Crystal; Symmetry; Case; Method; Remark; Result; experimental value
CrMoCN; P-6m2; -; DFT-LDA; -; density of states within about 0.2 eV of the Fermi energy 0.377 states/eV per atom; -
Cd7Si; P4/mmm; +1% uniaxial strain along [001]; r2SCAN meta-GGA; -; "density of states within about 0.2 eV of the Fermi energy 0.341 states/eV per atom; axial stress under uniaxial loading (tensile positive) 0.731 GPa"; -
ReSeTe; -; free-standing 2D crystal; DFT (PBEsol); -; density of states within about 0.2 eV of the Fermi energy 1.168 states/eV per atom; -
Mn6FePtN2; P4/mmm, tetragonal; -; DFT (PBE); doubtful; "density of states within about 0.2 eV of the Fermi energy 0.928 states/eV per atom; electron spin polarization in an energy window around E_F 14.39 %; largest on-site spin moment 3.225 Bohr magnetons"; -
GeSi3C3Sn; P3m1; -0.75% biaxial strain in the (10-10) plane; GFN1-xTB (tight binding); -; "density of states within about 0.2 eV of the Fermi energy 0.130 states/eV per atom; E(ε) − E(0) 1.438 meV atom⁻¹; mean in-plane stress (negative in compression) -2.275 GPa"; -
VHf2Se6; P-3m1, trigonal; -; DFT-LDA; -; "density of states within about 0.2 eV of the Fermi energy 0.311 states/eV per atom; electron spin polarization in an energy window around E_F 56.80 %; largest on-site spin moment 1.202 Bohr magnetons"; -
BaMnAu2; P4/mmm, tetragonal; (110)-plane biaxial strain: +1%, cell clamped out of plane; DFT (PBEsol); -; "density of states within about 0.2 eV of the Fermi energy 0.679 states/eV per atom; average Fermi velocity 4.729 10⁵ m/s; electron spin polarization in an energy window around E_F -42.22 %; largest on-site spin moment 3.892 Bohr magnetons; E(ε) − E(0) 2.298 meV atom⁻¹; mean in-plane stress (negative in compression) 1.700 GPa"; -
protactinium nitride; P63mc, hexagonal; -; DFT (PBEsol); -; "density of states within about 0.2 eV of the Fermi energy 1.251 states/eV per atom; average Fermi velocity 1.934 10⁵ m/s; Hill-averaged shear modulus G_H 42.81 GPa; modulus of elasticity (Hill average) 116.7 GPa; energy relative to the rock-salt phase 575.9 meV atom⁻¹; Voigt-Reuss-Hill Poisson ratio ν_VRH 0.363"; -
tantalum nitride; P63/mmc, hexagonal; -; DFT (PBEsol); -; "density of states within about 0.2 eV of the Fermi energy 0.170 states/eV per atom; average Fermi velocity 4.371 10⁵ m/s"; -
Mg2Al5; I4/mmm; +2.4% uniaxial strain along [110], other dimensions held; WC; -; density of states within about 0.2 eV of the Fermi energy 0.391 states/eV per atom; -
rock-salt hafnium nitride; Fm-3m, cubic; -; r2SCAN meta-GGA; -; "density of states within about 0.2 eV of the Fermi energy 0.300 states/eV per atom; average Fermi velocity 11.06 10⁵ m/s; Hill-averaged shear modulus G_H 163.3 GPa; modulus of elasticity (Hill average) 410.9 GPa; elastic tensor component C11 614.6 GPa; elastic tensor component C12 118.2 GPa"; shear modulus = 174 GPa (rock salt), Young's modulus = 411 GPa (rock salt), C11 = 679 GPa (295 K, neutron scattering), C12 = 119 GPa (295 K, neutron scattering)
CoPt3Al6; P3m1, trigonal; +0.8% biaxial strain parallel to (0001); LAK; -; density of states within about 0.2 eV of the Fermi energy 0.318 states/eV per atom; -
ZrPb3; I4/mmm; -; SCAN; -; density of states within about 0.2 eV of the Fermi energy 0.573 states/eV per atom; -
ZrTiSi2; Pmmm, orthorhombic; under an applied pressure of 16 GPa; DFT (PBEsol); -; "density of states within about 0.2 eV of the Fermi energy 0.474 states/eV per atom; average Fermi velocity 5.305 10⁵ m/s"; -
Tl2HI; P4/mmm, tetragonal; under an applied pressure of 1 GPa; revPBE; -; density of states within about 0.2 eV of the Fermi energy 0.068 states/eV per atom; -
ε-titanium hydride; I4/mmm, tetragonal; -0.8% biaxial strain parallel to (001); DFT (PBEsol); -; "density of states within about 0.2 eV of the Fermi energy 0.446 states/eV per atom; average Fermi velocity 2.201 10⁵ m/s; E(ε) − E(0) 0.604 meV atom⁻¹; mean in-plane stress (negative in compression) -1.003 GPa"; -
NiFe2; Fm-3m; -; DFT-LDA; -; "density of states within about 0.2 eV of the Fermi energy 1.127 states/eV per atom; electron spin polarization in an energy window around E_F -77.20 %; largest on-site spin moment 2.562 Bohr magnetons"; -
ZrVC2; C2/m, monoclinic; uniaxial strain ε = +1.6% along [100]; r2SCAN+rVV10; -; density of states within about 0.2 eV of the Fermi energy 0.427 states/eV per atom; -
Ag2Bi; P6/mmm, hexagonal; -; DFT (PBE); doubtful; density of states within about 0.2 eV of the Fermi energy 0.411 states/eV per atom; -
Ba2NbPbO6; P4/mmm, tetragonal; same cell size and shape as Sr2NbPbO6; vdW-DF-C09; -; density of states within about 0.2 eV of the Fermi energy 0.083 states/eV per atom; -
SnAl2; Pnnm; -; vdW-DF; doubtful: it relaxed to a cell whose proportions differ from the given one's by over 8%; density of states within about 0.2 eV of the Fermi energy 0.488 states/eV per atom; -
Au2GaAl3; Pmmm; -; PW91; -; density of states within about 0.2 eV of the Fermi energy 0.391 states/eV per atom; -
B2 CaTl; -; -; RPBE; -; "density of states within about 0.2 eV of the Fermi energy 0.536 states/eV per atom; average Fermi velocity 8.958 10⁵ m/s"; -
Ti3NiSi4; Pmm2, orthorhombic; under an applied pressure of 16 GPa; DFT (PBE); -; density of states within about 0.2 eV of the Fermi energy 0.632 states/eV per atom; -
HfZr3C3N; R3m; +2.4% biaxial strain in the (0001) plane, other dimensions held; rev-vdW-DF2; -; density of states within about 0.2 eV of the Fermi energy 0.158 states/eV per atom; -
PtAgCu3; R3m; -; DFT (PBEsol); -; density of states within about 0.2 eV of the Fermi energy 0.338 states/eV per atom; -
Bi3Sb2Te5; R-3m; -; DFT (PBEsol); -; density of states within about 0.2 eV of the Fermi energy 0.559 states/eV per atom; -
Cu2Ag5In3; Pm, monoclinic; under an applied pressure of 3 GPa; PBE+D3; -; density of states within about 0.2 eV of the Fermi energy 0.319 states/eV per atom; -
AuLi; P63/mmc, hexagonal; -; DFT-LDA; -; "density of states within about 0.2 eV of the Fermi energy 0.239 states/eV per atom; average Fermi velocity 8.265 10⁵ m/s"; -
rock-salt zirconium nitride; Fm-3m, cubic; -; DFT (PBEsol); -; "density of states within about 0.2 eV of the Fermi energy 0.329 states/eV per atom; average Fermi velocity 10.28 10⁵ m/s; Hill-averaged shear modulus G_H 164.2 GPa; modulus of elasticity (Hill average) 409.8 GPa; elastic tensor component C11 589.2 GPa; elastic tensor component C12 111.5 GPa"; shear modulus = 160 GPa, Young's modulus = 510 GPa (fcc), C11 = 471 GPa (rock salt), C12 = 88 GPa (rock salt)
HfZr3C4; P4/mmm; -1% biaxial strain in the (001) plane; DFT (PBE); -; density of states within about 0.2 eV of the Fermi energy 0.140 states/eV per atom; -
antifluorite magnesium plumbide; -; +3% [001] uniaxial strain, lateral dimensions fixed; DFT (PBE); -; "density of states within about 0.2 eV of the Fermi energy 0.121 states/eV per atom; E(ε) − E(0) 4.349 meV atom⁻¹; axial stress under uniaxial loading (tensile positive) 1.597 GPa"; -